| crystal | space group | system | functional | remark | result | lab value |
|---|---|---|---|---|---|---|
| ordered Cd0.5Zn0.5S | P3m1 | neutral Cd antisite on the Zn site (CdZn), 36-atom supercell, elemental reference states | optB88-vdW | doubtful: it includes the strain energy of another functional's geometry | formation energy E_f 0.44 eV | - |
| ordered In0.75Ga0.25Se0.75S0.25 | P3m1 | - | PBE+D3(BJ) | - | a-axis lattice constant 3.922 Å; length of lattice vector c 16.55 Å | - |
| ZrBr3 | P63/mcm | Ti substituting for Zr, 1 in 6 | PBE+D3(BJ) | - | total spin moment per cell 0.782 μB; largest local spin magnetic moment μ_spin 0.619 μB | - |
| FeB-type hafnium monosilicide | - | (001) surface plane, 12.9 Å thick film | DFT-LDA | - | work function Φ 4.28 eV | - |
| Al1 As1 Ga1 N1 | P3m1 | neutral Al antisite on the Ga site (AlGa), 36-atom supercell, elemental reference states | r2SCAN+D3(BJ) | doubtful: it includes the strain energy of another functional's geometry | formation energy E_f -1.23 eV | - |
| Si2 Ta1 Ti1 | - | (100) slab, ~7 Å thick, indexed on the ordered crystal's axes, outermost Ti replaced by Nb | SCAN | - | work function Φ 4.15 eV | - |
| zinc-blende GaP | F-43m | neutral Ga-on-P antisite, 32-atom cell | DFT (PBE) | - | average outward displacement of the defect's nearest neighbors 0.070 Å; largest atomic shift in the host crystal 0.070 Å | - |
| F6 Hg1 Mn1 Rb2 | Fm-3m | - | DFT (PBE) | - | atomic volume 20.9 Å³/atom | - |
| ordered GaTe0.5Se0.5 | P3m1 | 2D slab, 2L | HSE06@PBE | - | E_vac − E_CBM 3.66 eV | - |
| CSi7 | P3m1 | (11-20) surface, 9.1 Å film | WC | - | surface energy per unit area 0.86 J m-2 | - |
| ordered CaHf0.5Zr0.5Te3 | P21/c | - | DFT (PBEsol) | - | mass density 6.233 g/cm³; mean NN distance 2.905 Å; a-axis lattice constant 7.156 Å; b lattice parameter 7.809 Å; length of lattice vector c 12.82 Å; angle β between the conventional lattice vectors a and c 123.9 deg | - |
| S1 Se1 W1 | P-3m1 | 2D slab, 2L | PBE0@PBE | - | theoretical Eg 2.36 eV | S1 Se1 W1 (P3m1): optical gap = 1.84 eV (film, 1 layer, photoluminescence band centre) |